Calculated properties

r2SCAN+U gives MnSbF4 (I4_1/amd, #141) an average volume per atom of 15.9 Å³/atom.

r2SCAN+U predicts that the barium iron molybdenum oxide Ba3Fe2MoO9 (P-3m1, #164) has a net magnetic moment μ of 0.00 μB per atom.

r2SCAN+U gives the potassium lithium nickel oxide K3LiNiO4 (C2/c, #15) a net magnetic moment μ of 0.22 μB per atom.

r2SCAN+rVV10 gives Ta6LaCs2O3Br15 (P-31c, #163) a Bader partial charge averaged over Cs sites of 0.86 e, a Bader partial charge averaged over La sites of 2.20 e, a Bader partial charge averaged over Ta sites of 1.50 e, a Bader partial charge averaged over O sites of -1.22 e and a Bader partial charge averaged over Br sites of -0.62 e.

HSE06 gives AgPdS2O8 (P-1, #2) a calculated smallest direct gap of 2.28 eV.

r²SCAN predicts that the platinum indium antimonide Pt3InSb2 (Cmcm, #63) has an indium electric field gradient (Vzz) of 7.89 ×10²¹ V/m², an EFG asymmetry parameter η at the In site of 0.47, an abs(CQ) for In of 147 MHz and a maximum indium nuclear quadrupole resonance (NQR) frequency of 24.1 MHz.

r²SCAN gives intermetallic BaAu4Al4 (P4_2/nmc, #137) an unscreened plasma energy of the conduction electrons of 4.53 eV, a minimum principal-axis bare plasma energy ħω_p,min of 3.44 eV, a lowest plasmon frequency of 10.47 eV, a Q_LSP (−ε′/ε″) at 633 nm of 0.49, an absorptance averaged over the solar spectrum in the opaque limit of 34 % and a daylight transmittance of a 10 nm film of 27 %.

r²SCAN predicts that the barium platinum germanide BaPtGe3 (I4mm, #107) has a Bader partial charge averaged over Ba sites of 1.27 e, a Bader partial charge averaged over Pt sites of -1.09 e and a Bader partial charge averaged over Ge sites of -0.06 e.

r²SCAN gives Ir2ZnB (P63/mmc) a real part of the dielectric function at 633 nm of 0.06 and an imaginary part of the dielectric function at 633 nm of 25.

r²SCAN gives niobium arsenide (P-6m2, #187) a modulus of rigidity of 104 GPa, a Young's modulus of 259 GPa, a Poisson's ratio of 0.24, a crystallographic density Dx of 7.92 g/cm^3, a K of 164 GPa and a universal anisotropy index (5G_V/GR + KV/KR − 6) of 1.0. Measurements on NbAs (tetragonal, I41md) find a density of 7.93 g/cm³ and a bulk modulus of 179.6 GPa (powder, 300 K, high-pressure XRD).

r²SCAN gives Mg5Pt6Ge (Cmmm) a width of the hyperbolic region of 0.00 eV and a mean ε2 over 800–2500 nm (interband only, no Drude term) of 30.

r²SCAN gives Pu2H3Cl (P-3m1) a minimum Pu–H interatomic distance of 2.28 Å, a nearest-neighbour H–H distance of 2.48 Å and a minimum Pu–Cl interatomic distance of 3.02 Å.

r²SCAN predicts that Sr3Ca7Ga4 (C2/m) has a Drude plasma frequency of 1.25 eV, a root-mean-square Fermi velocity of 1.95 ×10⁵ m/s, a bulk resistivity × electron mean free path of 67.8 ×10⁻¹⁶ Ω m², a min. plasma freq. of 1.09 eV, a maximum plasma frequency of 1.34 eV and a ρ × λ (best axis) of 60.6 ×10⁻¹⁶ Ω m².

r²SCAN predicts that BaCu(CO3)2 (P-1) has an E_f of -1.79 eV/atom.

r²SCAN predicts that intermetallic PrMg2Cu9 (P6_3/mmc, #194) has a modulus of rigidity of 44.6 GPa, a Young's modulus of 118 GPa, a Poisson's ratio of 0.32, a crystallographic density Dx of 7.21 g/cm^3, a K of 108 GPa and a universal anisotropy index (5G_V/GR + KV/KR − 6) of 0.02.

HSE06 predicts that C6H5Cl3Se (P-1) has a calculated smallest direct gap of 3.02 eV and a calculated band-gap energy (incl. SOC) of 3.01 eV.

r²SCAN gives AgAuF4 (Fddd) a hole effective mass along a of 3.5 m0, a hole effective mass along the c axis of 11 m0 and a hole effective mass along the b axis of 23 m0.

r²SCAN gives the lithium magnesium platinum oxide Li2MgPt2O6 (C2/m, #12) a calculated smallest direct gap of 2.63 eV and a calculated band-gap energy (incl. SOC) of 2.35 eV.

r²SCAN predicts that intermetallic La2Ru3 (Fdd2, #43) has a ρ × λ (worst axis) of 87.0 ×10⁻¹⁶ Ω m².

r²SCAN gives Mn2Ni3Si (P63/mmc) an average volume per atom of 11.9 Å³/atom.

r2SCAN+rVV10 predicts that C16H20N2 (P2_1/c, #14) has a carbon 2p occupation number per atom of 2.9, a barycentre of the filled part of the C 2p band referenced to the valence band edge Ev of -5.67 eV, a hydrogen 1s occupation number per atom of 0.7, a barycentre of the filled part of the H 1s band referenced to the valence band edge Ev of -6.29 eV, a nitrogen 2p occupation number per atom of 3.1 and a barycentre of the filled part of the N 2p band referenced to the valence band edge Ev of -5.06 eV.

r²SCAN predicts that YRhCuGe2 (I-4m2) has a Bader partial charge averaged over Y sites of 1.75 e, a Bader partial charge averaged over Rh sites of -0.81 e, a Bader partial charge averaged over Cu sites of -0.08 e and a Bader partial charge averaged over Ge sites of -0.43 e.

r2SCAN with spin–orbit coupling predicts that the potassium magnesium rhodium chloride KMgRhCl6 (P312, #149) has a valence-band spin splitting Δv of 58 meV, a spin-splitting parameter α of the valence band of 0.16 eV Å and a spin-splitting energy ΔE (CB) of 7 meV.

r²SCAN gives the sodium bismuth plutonium sulfide Na3Bi2PuS6 (C2/m, #12) a calculated bandgap energy of 1.02 eV.